First-principles data

crystal  symmetry  experiment  functional  result
CaZr2Ir2  I4/mmm  -  r2SCAN  heat of formation -0.61 eV/atom
Sc5SbSe4  Immm  -  Meep, on r2SCAN  polarization extinction ratio (PER) of the wire grid at 365 nm 14.3 dB; WGP transmittance at 365 nm 69 %
CdAlBiTe  R3m  -  AMSET without the carriers' screening of phonons (r2SCAN's bands fitted to HSE06's, with spin-orbit coupling)  μ_e (n = 10¹⁹ cm⁻³, 600 K, AMSET) 736 cm²/Vs
Ca3Al2Ge2  Immm  -  r2SCAN  spin polarization of the current (negative for minority spin) 0.00 %; smallest principal plasma frequency 0.93 eV; ω_p (maximum over directions) 3.16 eV; resistivity × mean free path (ρλ) 38.2 10⁻¹⁶ Ω m²; ρ × λ (best axis) 23.1 10⁻¹⁶ Ω m²; resistivity scaling figure of merit ρ_0 × λ (worst axis) 299.8 10⁻¹⁶ Ω m²
Zr4Al2S  I-42d  -  r2SCAN  heat of formation -0.71 eV/atom
La3MgN  Pm-3m  -  r2SCAN, with independent particles  film extinction coefficient at 365 nm 1.69; Re(ñ) of the film at 365 nm 1.46
antiperovskite Ca3PbO  Pm-3m  volume 22.77 Å³/atom (diffraction)  r2SCAN  V/N 22.6 A^3/atom
HoAlO3  Pnma  volume 10.16 Å³/atom (diffraction)  r2SCAN  V/N 10.1 A^3/atom
Zn2HfO4  C2/m  -  r2SCAN  κ_ph,a (300 K, r2SCAN BTE) 8.44 W/mK; lattice thermal cond. κ_latt ∥ b (T = 300 K, r2SCAN, Boltzmann eq.) 16.76 W/mK; κ_ph ∥ c (300 K, BTE, r2SCAN) 12.33 W/mK; phonon mean free path at 50% cumulative lattice thermal conductivity at 300 K (BTE, r2SCAN) 74.1 nm; isotropic average of the lattice thermal conductivity tensor at 300 K without isotopic disorder (phonon Boltzmann equation, r2SCAN meta-GGA) 12.54 W/mK; four-phonon scattering rate of heat-carrying phonons normalized to their total rate at 300 K (Boltzmann equation, r2SCAN functional) 7.7 %
CaGeTe2  Pm  -  Boltzmann equation in r2SCAN  fraction of the phonon thermal conductivity carried by interband tunneling at 300 K (r2SCAN BTE) 2.00 %; κ_ph anisotropy ratio (max/min, 300 K, r2SCAN-BTE) 2.00; minimum over directions of the lattice thermal conductivity κ_l at 300 K from r2SCAN Boltzmann transport 2.32 W/mK; average phonon broadening relative to mode frequency at 300 K from the BTE with the r2SCAN functional 1.70 %; average κ_L at 300 K (BTE, r2SCAN) 3.34 W/mK
KMgP  P4/nmm  -  HSE06  magnetic moment 0.00 μB/atom
MgZn2BeO4  Pmn21  -  r2SCAN  ρ_calc 4.58 g/cc; energy above the lowest-energy combination of other phases 54 meV/atom; E_coh 4.73 eV/atom